DFT results

Task: estimate the SevenNet-l3i5 (machine-learned potential) result for NbC [P-6m2] (remark: without LO-TO splitting).
Answer: maximum zone-center phonon frequency (no LO-TO splitting) 459 cm^-1
As measured, NbC (Fm-3m) has a zone-centre TO phonon of 17 THz, or 567 cm⁻¹ (zone-centre optical mode, TO and LO not distinguished).

Task: estimate the GW (G0W0@PBE) result for BN [P-6m2] (-3% biaxial strain in the (0001) plane).
Answer: calculated E_gap 6.19 eV
When unstrained BN (P-6m2) is measured, the optical gap is 6.04 eV (deep-UV cryogenic micro-photoluminescence of the exciton).

Q: What does r2SCAN meta-GGA give for NiAgCu2 [P4/mmm]?
A: The minimum optical phonon frequency ω_min at the Γ point (imaginary modes negative) is 124.8 cm^-1.

Task: estimate the GGA-PBE result for HfTiC [R3m].
Answer: V/N 14.8 Å^3/atom

Task: estimate the GGA-PBEsol result for wurtzite CdS [P6_3mc] (at 4 GPa).
Answer: electron effective mass m* 0.13 mₑ
Experiment gives CdS (P63mc) at ambient pressure an electron mass of 0.21 m_e (average weighted mass).

Task: estimate the GGA-PBEsol result for LaAgSb2 [P4/nmm].
Answer: formation enthalpy -0.78 eV/atom

Task: estimate the PW91 result for cubic CdSe [F-43m].
Answer: electron effective mass m* 0.05 mₑ
Experimentally, CdSe (F-43m) has an electron mass of 0.119 m_e (film, doped, 10.5 nm, 4.2 K, cyclotron resonance).

Task: estimate the PET-OMAD-S (machine-learned potential) result for AgPd3 [Pm-3m].
Answer: formation enthalpy 0.00 eV/atom

Task: estimate the r2SCAN meta-GGA result for Pd2GeSi [P4/mmm].
Answer: c-axis resistivity–mean free path product 8.630 10⁻¹⁶ Ω m²

Q: What does r2SCAN meta-GGA give for Li4ICl3 [Pm-3m] (remark: doubtful: the cell and its end members may not have kept one structure)?
A: The ΔE_mix vs. Fm-3m LiCl and Fm-3m LiI is 73.64 meV/atom.

Q: What does GGA-PBEsol give for rock-salt CaO [Fm-3m] (+3% uniaxial strain along [001])?
A: The calculated minimum direct energy gap is 3.899 eV.
Measurements on unstrained CaO (NaCl structure, Fm-3m) find a smallest direct gap of 6.88 eV (2 K, at X).

Q: What does r2SCAN meta-GGA give for AgCuTi2 [P3m1]?
A: The ρ_calc is 6.908 g/cm3, the mean nearest-neighbour (NN) spacing is 2.696 angstrom, the lattice parameter along the a axis is 2.915 angstrom, the lattice parameter c is 8.728 angstrom and the mean distance d_avg of the 12 nearest atoms from the Ti site is 2.840 angstrom.

Task: estimate the GGA-PBEsol result for C15 CaNi2.
Answer: ρ_calc 5.927 g/cm3, mean nearest-neighbour (NN) spacing 2.642 angstrom, lattice parameter along the a axis 7.067 angstrom and mean distance d_avg of the 6 nearest atoms from the Ni site 2.499 angstrom
Measurements on it find a = 7.241 Å (297 K, powder XRD).

Task: estimate the GGA-PBEsol result for AgAl [R-3m] (remark: without LO-TO splitting).
Answer: maximum zone-center phonon frequency (no LO-TO splitting) 329 cm^-1

Q: What does GGA-PBEsol give for SrHCl [P4/nmm]?
A: The stiffness matrix element C44 is 27.55 GPa, the VRH Poisson's ratio is 0.252, the polycrystalline longitudinal sound velocity is 4.640 km s⁻¹, the transverse sound velocity v_t of the polycrystalline aggregate is 2.672 km s⁻¹ and the Debye temperature from elastic constants is 331.9 K.

Q: What does EAM (force field) give for Ti2PtAl [I4/mmm] (remark: doubtful: it relaxed to a cell whose proportions differ from the given one's by over 8%)?
A: The G_VRH is 30.63 GPa, the isotropic Young's modulus in the Voigt–Reuss–Hill (VRH) scheme is 84.84 GPa, the stiffness matrix element C11 is 139.6 GPa, the stiffness matrix element C12 is 105.1 GPa, the stiffness matrix element C13 is 116.1 GPa and the stiffness matrix element C33 is 159.6 GPa.

Task: estimate the GGA-PBEsol result for RbYTe2 [R-3m].
Answer: electron effective mass m* 0.45 mₑ

Q: What does GGA-PBEsol give for Nb3Sb [Pm-3n] (remark: without LO-TO splitting)?
A: The maximum zone-center phonon frequency (no LO-TO splitting) is 248 cm^-1.
In the lab, it shows a highest zone-centre phonon of 264.6 cm⁻¹ (single crystal, 33 K, Raman scattering).

Q: What does DFT-LDA give for WNb [Pm-3m]?
A: The calculated E_gap is 0.00 eV.

Q: What does PET-OMAD-S (machine-learned potential) give for TaCu2Ga [Fm-3m] (remark: without LO-TO splitting)?
A: The maximum zone-center phonon frequency (no LO-TO splitting) is 187 cm^-1.

Q: What does r2SCAN meta-GGA give for HfWN2 [P-6m2]?
A: The minimum optical phonon frequency ω_min at the Γ point (imaginary modes negative) is 126.1 cm^-1.

Task: estimate the rev-vdW-DF2 result for AlBN2 [Cm].
Answer: Debye temperature from elastic constants 898.9 K

Q: What does WC give for half-Heusler TiCoAs [F-43m]?
A: The electron effective mass m* is 2.75 mₑ.

Q: What does LDA (VWN) give for A15 V3Co (on the lattice of V3Ir)?
A: The N(E) within ~0.2 eV of E_F is 0.903 states/eV per atom and the highest spin magnetic moment among all atomic sites is 0.000 μ_B.

Task: estimate the GGA-PBEsol result for Ag2CuAl [I-4m2].
Answer: N(E) within ~0.2 eV of E_F 0.299 states/eV per atom, stiffness matrix element C11 134.5 GPa, stiffness matrix element C12 144.1 GPa, stiffness matrix element C13 107.2 GPa, stiffness matrix element C33 170.6 GPa and stiffness matrix element C44 56.46 GPa

Q: What does r2SCAN meta-GGA give for TaP [P6_3/mmc]?
A: The ρ_ab (phonon-limited, 300 K) is 35.95 μΩ cm, the phonon-limited resistivity along the c axis at 300 K is 30.47 μΩ cm and the mean free path l_e of conduction electrons at 300 K is 6.572 nm.
When TaP (I41md) is measured, the resistivity is 77.98 μΩ cm (single crystal, in the basal plane, 300 K, dc transport in a PPMS).

Q: What does PBE+SOC give for B2 AuZn (+0.8% biaxial strain in the (001) plane)?
A: The N(E) within ~0.2 eV of E_F is 0.229 states/eV per atom and the mean magnitude of the group velocity on the Fermi surface is 14.55 10⁵ m/s.

Task: estimate the GGA-PBEsol result for Sr2ZnN2 [I4/mmm] (on the lattice of Ca2ZnN2) (remark: doubtful).
Answer: electron effective mass m* 0.82 mₑ

Task: estimate the GGA-PBEsol result for Ta2NbRu3 [P4/mmm].
Answer: V/N 15.6 Å^3/atom

Task: estimate the AM05 result for LiPN2 [I-42d] (+2% uniaxial strain along [100]).
Answer: V/N 9.4 Å^3/atom
When unstrained LiPN2 (I-42d) is measured, the volume is 9.31 Å³/atom (diffraction).

Q: What does PBEsol on HSE06 bands + spin-orbit coupling give for sphalerite (ZnS) (-0.8% biaxial strain in the (001) plane)?
A: The orientation-averaged electron mobility at 300 K is 466.6 cm2/V·s, the directionally averaged electron mobility in the plane of the applied strain at T = 300 K is 463.8 cm2/V·s, the out-of-plane component of the electron mobility μ_n under in-plane strain (300 K) is 472.4 cm2/V·s, the directionally averaged hole mobility at 300 K is 53.52 cm2/V·s, the mean in-plane hole mobility at 300 K (plane of strain) is 55.19 cm2/V·s and the hole mobility μ_h normal to the plane of strain at 300 K is 50.18 cm2/V·s.
In experiments on unstrained ZnS (cubic, F-43m), the hole mobility is 0.001 m²/(V s) (298 K). In experiments on unstrained ZnS (sphalerite, F-43m), the electron mobility is 180 cm²/(V s) (298 K).

Q: What does GGA-PBEsol give for B1 ScSb?
A: The bulk modulus B_0 is 72 GPa.
As measured, ScSb (Fm-3m) has a bulk modulus of 58 GPa.